Computed values

* InBi in #10, (3+3) SL: PET-OMat-S (machine-learned potential) V/N 31.0 Å³ per atom [experiment: InBi (P4/nmm): volume = 29.88 Å³/atom (diffraction)]
* Mn4Co2SnSi in #115, (1+1) SL: MACE-MPA-0 (machine-learned potential) V/N 12.3 Å³ per atom
* Ti in Im-3m: MS-B86bl V/N 17.3 Å³ per atom [experiment: volume = 17.68 Å³/atom (298 K, diffraction)]
* Ba4Sb2Sn2AsP in P-1, 2 + 2 superlattice: optPBE-vdW V/N 39.2 Å³ per atom
* CoNiPt2 in Pmmm, 3 + 3 superlattice: PET-OMat-S (machine-learned potential) V/N 13.4 Å³ per atom
* Mg2Pd3Au3 in #25, (1+1) SL: r2SCAN V/N 16.3 Å³ per atom
* Ir3NiAu in P2/c, 2 + 2 superlattice: PBEsol V/N 14.0 Å³ per atom
* NdCo2In in #51: PBEsol V/N 17.7 Å³ per atom
* TiPt4 in #166: PBEsol V/N 15.0 Å³ per atom
* Ni2Al in I4/mcm: PBEsol V/N 11.9 Å³ per atom
* wolframite-type MgMoO4: SevenNet-0 (machine-learned potential) V/N 11.4 Å³ per atom [experiment: MgMoO4 (C2/m): volume = 13.23 Å³/atom (293 K, diffraction)]
* TiRu in #129: r2SCAN V/N 15.0 Å³ per atom [experiment: TiRu (Pm-3m): volume = 14.47 Å³/atom (diffraction)]
* CrCo2In Heusler alloy: WC V/N 12.8 Å³ per atom
* InN in #136: HSE06 V/N 16.2 Å³ per atom [experiment: InN (P63mc): volume = 15.39 Å³/atom (diffraction)]
* TaCuNiPd in #25, (2+2) SL: PBEsol V/N 13.3 Å³ per atom
* CaAu3Ga in #107: MACE-MPA-0 (machine-learned potential) V/N 21.6 Å³ per atom [experiment: CaAu3Ga (Pa-3): volume = 18.77 Å³/atom (273 K, diffraction)]
* Nb2CoIrNi8 in #31, (2+2) SL: PET-OMat-S (machine-learned potential) V/N 12.2 Å³ per atom
* CrRu3Zn2 in #123: MACE-MPA-0 (machine-learned potential) V/N 13.5 Å³ per atom
* TiNbCo4 in #51, (2+2) SL: r2SCAN (remark: doubtful) V/N 12.7 Å³ per atom
* GdErB3C2 in #47, (2+2) SL: r2SCAN V/N 12.1 Å³ per atom
* Ag2Pt in #164: LDA V/N 15.4 Å³ per atom
* La2VWN4 in Pmmm, 3 + 3 superlattice: HISS V/N 13.9 Å³ per atom
* Mo2AlN in #187: r2SCAN V/N 12.7 Å³ per atom
* TaNbMn2Fe2 in #51, (2+2) SL: PBEsol V/N 12.5 Å³ per atom
* Cd2HfAlPd4 in #129, (2+2) SL: r2SCAN V/N 16.5 Å³ per atom
* WV2Re2Al in #6, (2+2) SL: r2SCAN V/N 14.8 Å³ per atom
* Ta2NbW3 in R-3m: HSE06 V/N 17.5 Å³ per atom
* SnBiTe3 in P21/m: rev-vdW-DF2 V/N 33.2 Å³ per atom
* HfPdRuCu in #123, (2+2) SL: r2SCAN V/N 14.9 Å³ per atom
* Hg2SnGeP4 in I-4: PBEsol V/N 23.6 Å³ per atom
* MnCr in #129, (2+2) SL: r2SCAN V/N 10.9 Å³ per atom
* SrIrRhB2 in #22, (1+1) SL: PBEsol V/N 15.0 Å³ per atom